| crystal | symmetry | case | measured | functional | cell volume per atom [A^3/atom] |
|---|---|---|---|---|---|
| B11 CuTi | - | - | volume 14.22 Å³/atom (diffraction) | AM05 | 13.8 |
| WGeSi | I4mm | - | - | revPBE | 14.7 |
| zinc-blende GaSb | F-43m | - | - | LAK | 30.6 |
| Al2GaNP2 | P3m1, No. 156 | biaxially strained by -1.5% in the (0001) plane | - | PET-MAD-S 1.6 (machine-learned potential) | 16.5 |
| Sn | Fm-3m | - | Sn (I41/amd): volume 27.06 Å³/atom (298 K, diffraction) | GFN1-xTB (tight binding) | 20.2 |
| Zn2SSe | P-4m2, No. 115 | - | - | PBE+D3(BJ) | 21.0 |
| CdZnSe2 | Cm, No. 8 | - | - | PBEsol | 25.2 |
| YGaN2 | P-4m2 | at 5 GPa | - | AM05 | 14.0 |
| Cu2RhPt | I4/mmm | - | - | PBEsol | 12.9 |
| tetragonal zirconium oxide | - | - | volume 11.16 Å³/atom (diffraction) | PET-OMat-S (machine-learned potential) | 11.6 |
| wurtzite aluminum nitride | P63mc, No. 186 | under uniaxial strain of +0.75% in the [11-20] direction | unstrained AlN (P63mc): volume 10.43 Å³/atom (diffraction) | MEAM (force field) | 10.5 |
| calcium cyanamide | R-3m, No. 166 | biaxially strained by +0.8% in the (0001) plane | unstrained CaCN2 (R-3m): volume 14.54 Å³/atom (diffraction) | PET-OMAD-S (machine-learned potential) | 14.4 |
| NaH | Fm-3m | - | volume 14.53 Å³/atom (diffraction) | r²SCAN | 13.8 |
| hcp rhenium | P63/mmc, No. 194 | at a pressure of 6 GPa | Re (P63/mmc) at ambient pressure: volume 14.71 Å³/atom (diffraction) | EAM (force field) | 14.5 |
| NaLiCl2 | P4/mmm | - | - | PBE+D3(BJ) | 19.1 |
| KI | Fm-3m | - | volume 43.78 Å³/atom (diffraction) | MS2 | 44.5 |
| hexagonal molybdenum phosphide | - | - | volume 14.35 Å³/atom (diffraction) | AM05 | 14.0 |
| B1 lead(II) selenide | - | biaxially strained by +1.5% in the (001) plane | unstrained PbSe (Fm-3m): volume 28.45 Å³/atom (120 K, diffraction) | GFN1-xTB (tight binding) | 26.8 |
| AlBN2 | R3m, No. 160 | - | - | PBEsol | 8.2 |
| Heusler InAu2Y | - | - | volume 20.47 Å³/atom (diffraction) | PBEsol | 20.4 |
| nickel monoboride | Cmcm, No. 63 | biaxially strained by -2.4% in the (100) plane | unstrained NiB (Cmcm): volume 8.02 Å³/atom (diffraction) | PBEsol | 7.7 |
| tetragonal titanium dihydride | - | - | volume 7.25 Å³/atom (diffraction) | LDA | 6.8 |
| InPdAu2 | P3m1, No. 156 | - | - | LDA | 17.1 |
| B2 RhY | - | - | volume 19.77 Å³/atom (diffraction) | PBEsol | 19.4 |
| Ga3AlN4 | P-43m, No. 215 | - | - | PBEsol | 11.2 |
| hexagonal WC | P-6m2 | - | volume 10.38 Å³/atom (diffraction) | revPBE | 10.6 |
| YKS2 | R-3m, No. 166 | biaxially strained by +0.75% in the (0001) plane | unstrained YKS2 (R-3m): volume 25.54 Å³/atom (293 K, diffraction) | PW91 | 26.4 |
| 4H-Ag | P63/mmc | -4.5% biaxial strain in the (0001) plane | unstrained Ag (P63/mmc): volume 18.04 Å³/atom (diffraction) | LDA | 15.4 |
| half-Heusler hafnium nickel tin | - | at a pressure of 8 GPa | HfNiSn (F-43m) at ambient pressure: volume 18.77 Å³/atom (diffraction) | PBEsol | 17.4 |
| NbMo3N4 | P-6m2 | - | - | MACE-MPA-0 (machine-learned potential) | 10.2 |
| Zn2CaP2 | P-3m1, No. 164 | - | volume 19.31 Å³/atom (diffraction) | r2SCAN+D3(BJ) | 18.6 |
| δ-HAlO2 | Pmn21, No. 31 | - | volume 7.05 Å³/atom (diffraction) | PBE | 7.2 |